{"formula": "cubic perovskite caesium magnesium chloride", "xc": "BEEF-vdW", "remark": "without LO-TO splitting", "highest phonon wavenumber at q = 0 (without LO–TO splitting) [cm^-1]": 204}
{"formula": "Sr2CuO4", "sg": "#139", "xc": "r²SCAN", "lowest optical-branch frequency at the BZ center (negative for an imaginary mode) [cm^-1]": 125.9}
{"formula": "ordered In0.5Ga0.5Sn", "sg": "#123", "xc": "r²SCAN+D3(BJ)", "remark": "doubtful: it relaxed to a cell whose proportions differ from the given one's by over 8%", "formation energy from the elements [eV atom⁻¹]": 0.1}
{"formula": "VHfWC3", "sg": "#164", "xc": "r²SCAN", "V/N [Å³ per atom]": 11}
{"formula": "ordered FrBa0.5Sr0.5F3", "sg": "#225", "case": "ε_biax = +1% in the (111) plane", "xc": "HISS", "lowest optical-branch frequency at the BZ center (negative for an imaginary mode) [cm^-1]": -67.24}
{"formula": "CdZrNi2", "sg": "#123", "xc": "GGA-PBEsol", "remark": "without LO-TO splitting", "highest phonon wavenumber at q = 0 (without LO–TO splitting) [cm^-1]": 219}
{"formula": "AuGa", "sg": "#194", "case": "in the AuSn lattice", "xc": "GGA-PBEsol", "average nearest-neighbour interatomic distance [Å]": 2.816, "mean Ga-site bond distance (CN = 6) [Å]": 2.861}
{"formula": "hafnium(IV) oxide (HfO2)", "sg": "#137", "case": "+3.6% shear deformation between [001] and [110]", "xc": "HSE", "theoretical bandgap [eV]": 6.4, "lab value": "unstrained HfO2 (phase not stated): band gap 6.0 eV"}
{"formula": "NaRhS2", "sg": "P-3m1", "case": "+2% uniaxial strain along [11-20], other dimensions held", "xc": "r²SCAN+D3(BJ)-ATM", "theoretical bandgap [eV]": 1.2}
{"formula": "Sr2NiCuAs2", "sg": "P-6m2", "case": "on the lattice of Sr2NiCuP2", "xc": "GAM", "theoretical bandgap [eV]": 0.0}
{"formula": "ordered InP0.4As0.6", "sg": "#5", "xc": "M06-SX", "theoretical minimum direct band gap [eV]": 0.836, "lab value": "InP0.4As0.6 (alloy, F-43m): band gap 0.79 eV (film, 77 K, photoluminescence)"}
{"formula": "MgBeGe2As4", "sg": "#82", "xc": "r²SCAN", "Debye temperature Θ_D from the average sound velocity [K]": 349.5}
{"formula": "Ba2ScZrO6", "sg": "Fm-3m", "xc": "MACE-MPA-0 (machine-learned potential)", "lowest optical-branch frequency at the BZ center (negative for an imaginary mode) [cm^-1]": 52.62}
{"formula": "CsK3H3Br", "sg": "#47", "xc": "r²SCAN", "average distance between K and its 6 nearest neighbours [Å]": 3.076}
{"formula": "ordered Mg0.5Hg0.5Te", "sg": "#122", "xc": "r²SCAN-L", "theoretical minimum direct band gap [eV]": 1.098}
{"formula": "CaAu2Ga3", "sg": "P6/mmm", "xc": "GGA-PBEsol", "formation energy from the elements [eV atom⁻¹]": -0.4}
{"formula": "hexagonal Fe3Sn", "case": "ε_biax = -2.4% in the (0001) plane", "xc": "MACE-MPA-0 (machine-learned potential)", "lowest optical-branch frequency at the BZ center (negative for an imaginary mode) [cm^-1]": 74.35}
{"formula": "ordered AgAlSe0.5S1.5", "sg": "#5", "xc": "r²SCAN", "highest phonon frequency at q = 0 for the cell used in the calculation [cm^-1]": 437.5}
{"formula": "zincblende nickel mononitride", "xc": "r²SCAN", "density [g/cm³]": 6.143, "average nearest-neighbour interatomic distance [Å]": 1.855, "a [Å]": 4.284, "mean Ni-site bond distance (CN = 4) [Å]": 1.855}
{"formula": "Sn2ZnO2Cl2", "sg": "#12", "xc": "HISS", "theoretical minimum direct band gap [eV]": 3.737}
{"formula": "ordered Sc0.75Al0.25N", "sg": "#139", "case": "ε_biax = -0.5% in the (001) plane", "xc": "vdW-DF-cx", "V/N [Å³ per atom]": 11}
{"formula": "FeAl", "sg": "Imma", "case": "+3% biaxial strain in the (001) plane", "xc": "LDA", "net magnetic moment μ [Bohr magnetons per atom]": 0.9}
{"formula": "ordered In0.75Ga0.25Se0.25S0.75", "sg": "#6", "xc": "HSE", "a [Å]": 5.079, "b-axis lattice constant [Å]": 3.913, "c [Å]": 10.37, "density [g/cm³]": 4.750, "average nearest-neighbour interatomic distance [Å]": 2.473, "lattice angle β of the conventional cell [degrees]": 90.18}
{"formula": "BaCa2LaCu", "sg": "#123", "xc": "MACE-MPA-0 (machine-learned potential)", "B_0 [GPa]": 21}
{"formula": "H2Hg2O3", "sg": "#164", "xc": "rVV10", "lowest optical-branch frequency at the BZ center (negative for an imaginary mode) [cm^-1]": -159.5}
{"formula": "Ge2SiN4", "sg": "Imma", "case": "-0.75% biaxial strain in the (001) plane", "xc": "PBE0", "theoretical minimum direct band gap [eV]": 4.475}
{"formula": "Co2C", "sg": "Pnnm", "case": "-2.25% biaxial strain in the (001) plane", "xc": "GGA-PBEsol", "remark": "without LO-TO splitting", "highest phonon wavenumber at q = 0 (without LO–TO splitting) [cm^-1]": 757}
{"formula": "TiVPd2Si4", "sg": "#123", "xc": "r²SCAN", "formation energy from the elements [eV atom⁻¹]": -0.4}
{"formula": "Ti6AgGe", "sg": "P-6m2", "xc": "HSE", "remark": "doubtful: it includes the strain energy of another functional's geometry", "formation energy from the elements [eV atom⁻¹]": -0.1}
{"formula": "chalcopyrite silver aluminum ditelluride", "case": "ε_biax = +1.6% in the (110) plane", "xc": "r²SCAN", "a [Å]": 6.383, "c [Å]": 12.29, "density [g/cm³]": 5.176, "average nearest-neighbour interatomic distance [Å]": 2.684, "smallest first-neighbour distance of aluminum [Å]": 2.643, "longest Al bond length in the first coordination shell [Å]": 2.655, "lab value": "unstrained AgAlTe2 (chalcopyrite, I-42d): a = 6.309, c = 11.85 Å (298 K)"}
{"formula": "Al2BNP2", "sg": "#8", "xc": "GGA-PBEsol", "isotropic shear modulus μ (Hill approximation) [GPa]": 80.20, "isotropic Young's modulus in the Voigt–Reuss–Hill (VRH) scheme [GPa]": 200.7, "polycrystalline Poisson's ratio ν (Hill average)": 0.251, "empirically estimated Vickers hardness [GPa]": 12.11, "longitudinal wave speed c_L in a polycrystal [km/s]": 9.262, "speed of sound (shear waves, polycrystal) [km/s]": 5.338}
{"formula": "Ta2NbPt", "sg": "#225", "xc": "LDA", "V/N [Å³ per atom]": 17}